Calculated properties

crystal	space group	case	method	remark	result	observed
Ag2CdPbS2Se2	Fmm2	-	PBEsol+D3	-	density of states within about 0.2 eV of the Fermi energy 0.167 states/eV per atom	-
BeZnS2	R3m	-	DFT-r2SCAN	-	cell volume per atom 17.0 A^3/atom	-
Li2YGaTe4	I-4	-	PET-OMat-S (machine-learned potential)	-	formation energy -0.86 eV per atom	-
ZnSc2In	Cmcm	-	DFT-HSE06	-	bulk modulus B 76 GPa	-
tetragonal Pt2CuZn5	No. 139	-	DFT-r2SCAN	-	density of states within about 0.2 eV of the Fermi energy 0.298 states/eV per atom	-
tetragonal Y2ScCu3	No. 123	-	r2SCAN+SOC	-	cell volume per atom 19.4 A^3/atom	-
trigonal GaSnIO6	No. 149	-	BLYP	-	min. optical phonon freq. at Γ (imag. as negative) 59.19 cm-1	-
Pb3CdS2Se2	R-3m	-	DFT-PBEsol	-	formation energy -0.53 eV per atom	-
monoclinic ordered Sc0.5In0.5N	No. 8	-	MS1	-	calculated band gap Eg 1.60 eV	-
rhombohedral ordered In0.75Ga0.25P	No. 160	-	DFT-HSE06	-	calculated band gap Eg 1.29 eV	In0.75Ga0.25P (P63mc): band gap = 1.6 eV (nanostructure, 10 K, photoluminescence assigned to band-to-band emission)
orthorhombic Hf2N2Se	No. 71	-	DFT-PBEsol	-	directionally averaged hole effective mass (harmonic mean) 0.366 m0; arithmetic mean of the Voigt and Reuss shear moduli 62.19 GPa; Young's modulus (Voigt–Reuss–Hill average) 161.6 GPa; Poisson's ratio (Voigt–Reuss–Hill average) 0.299; aggregate compressional wave velocity VP 4.933 km/s	-
tetragonal ordered PtTa0.75Nb0.25	No. 139	with the lattice vectors of Pt4NbV3	DFT-PBEsol	-	density of states within about 0.2 eV of the Fermi energy 0.483 states/eV per atom	-
cubic CaMnCr4Se8	No. 216	-	DFT-PBEsol	-	formation energy -0.59 eV per atom	-
omega-phase titanium	-	-	DFT-r2SCAN	-	cell volume per atom 17.0 A^3/atom	Ti (P63/mmc): volume = 17.64 Å³/atom (diffraction)
chalcopyrite magnesium silicon nitride	No. 122	+3% equibiaxial strain in (001), other strain components zero	vdW-DF2	-	calculated band gap Eg 3.60 eV	unstrained MgSiN2 (wurtzite-type superstructure, orthorhombic, Pna21): band gap = 5.6 eV (powder, X-ray absorption and emission spectroscopy)
KLaSn2O6	C2/m	-	DFT-r2SCAN	without LO-TO splitting	highest-frequency Γ mode without LO–TO splitting 745 cm-1	-